DFT results

r2SCAN+rVV10 gives luzonite-type In3GaAs4 in P-43m a bulk modulus B of 63 GPa.

r2SCAN gives Cr2MoCN2 in P63/mmc a bulk modulus B of 276 GPa.

r2SCAN predicts that the (103) surface of HfTiNb4 in P4/mmm has a surface energy per unit area of 2.0 J/m².

r2SCAN predicts that Li2BeGeS4 in Pc has a total magnetic moment per atom of 0.0 μB/atom.

r2SCAN predicts that Ti9Ge2N8 in P-3m1 has an elastic shear modulus of 149 GPa and a modulus of elasticity of 370 GPa.

r2SCAN gives the HfTa8MoGa2(130) surface in Cccm a surface energy per unit area of 2.5 J/m².

r2SCAN gives Li3CaSi8 in P-3m1 a CIELAB a* − b* of 1.0.

r2SCAN+rVV10 gives the In3O4(311) surface in Fd-3m a work function Φ of 3.9 eV.

r2SCAN predicts that Ag6Ge6Sb5AsSe18 in P1 has a V/N of 25 Å³/atom.

the Hubbard-I limit (on PBEsol, with multiplets scaled to measurement) predicts that CaTm5MgS8 in Immm has a valence of the f ion in the Hubbard-I limit of 3 and a VB → f electron transfer energy in the Hubbard-I limit of 0.7 eV.

HSE06 predicts that LaAlN2 in Pbca has a calculated minimum direct energy gap of 3.17 eV, a calculated band gap including spin-orbit coupling of 3.05 eV, a theoretical density of 5.69 g/cm^3 and a decomposition energy ΔEd (compound minus competing phases) of 192 meV atom⁻¹.

r2SCAN+rVV10 gives AgHgCdInS4 in I-4 an elastic shear modulus of 14 GPa and a modulus of elasticity of 40 GPa.